Calculated properties

We ran r²SCAN+U on Ca$_{3}$RuO$_{6}$ in P2$_{1}$/c and found that its bulk elastic modulus is 129 GPa.
We ran DFT (r2SCAN) on CaSnTeO6 in P312 and found that its bulk elastic modulus is 107 GPa.
We ran r²SCAN+U on MgGaVO4 in P4122 and found that its bulk elastic modulus is 193 GPa.
We ran DFT (r2SCAN) on SmY$_{15}$O$_{24}$ in C2 and found that its bulk elastic modulus is 148 GPa.
We ran DFT (r2SCAN) on Fe$_{2}$Zn$_{5}$ in P4/mbm and found that its bulk elastic modulus is 104 GPa.
When Zr$_{36}$VGe$_{17}$N$_{18}$ in P$\bar{6}$m2 is calculated with DFT (r2SCAN), the bulk elastic modulus is 163 GPa.
When Na6Hf2O7 in P-1 is calculated with r²SCAN+rVV10, the bulk elastic modulus is 88 GPa.
When BaMg2F6 in Pnma is calculated with DFT (r2SCAN), the bulk elastic modulus is 67 GPa.
We ran DFT (r2SCAN) on YW$_{15}$Ru$_{48}$ in Fmm2 and found that its bulk elastic modulus is 313 GPa.
When Sc$_{2}$TiO$_{5}$ in Pnma is calculated with DFT (r2SCAN), the bulk elastic modulus is 156 GPa.
When ScSbSe$_{3}$ in P2$_{1}$/m is calculated with r²SCAN+rVV10, the bulk elastic modulus is 29 GPa.
When NpTi2O6 in C2/m is calculated with r²SCAN+U, the bulk elastic modulus is 164 GPa.
When Ba$_{2}$AgTe$_{4}$ in P$\bar{4}$m2 is calculated with DFT (r2SCAN), the bulk elastic modulus is 37 GPa.
When D022 TaAl$_{3}$ is calculated with DFT (r2SCAN), the bulk elastic modulus is 143 GPa.
We ran r²SCAN+rVV10 on ScTiP in P4/nmm and found that its bulk elastic modulus is 129 GPa.
When RuN$_{2}$ in Pnnm is calculated with DFT-PBEsol, the bulk elastic modulus is 333 GPa. Measurements on RuN2 (Pnnm) find a bulk modulus of 330 GPa (equation of state).
When HfTiN2 in R-3m is calculated with DFT-PBEsol, the bulk elastic modulus is 281 GPa.
We ran DFT-PBEsol on alpha-Ta$_{2}$C and found that its bulk elastic modulus is 272 GPa.
When PdSe in P4$_{2}$/mbc is calculated with DFT (r2SCAN), the bulk elastic modulus is 104 GPa.
When LaCuIn in P$\bar{6}$2m is calculated with DFT (r2SCAN), the bulk elastic modulus is 67 GPa.
When CaTi$_{2}$Ir$_{2}$ in I4/mmm is calculated with DFT (r2SCAN), the bulk elastic modulus is 137 GPa.
When LiScNiSn in F-43m is calculated with DFT (r2SCAN), the bulk elastic modulus is 99 GPa.
When Ca$_{2}$Ni$_{3}$Ge$_{2}$ in Pmma is calculated with DFT (r2SCAN), the bulk elastic modulus is 84 GPa.
When TiW$_{23}$Rh$_{48}$ in Pm is calculated with DFT (r2SCAN), the bulk elastic modulus is 307 GPa.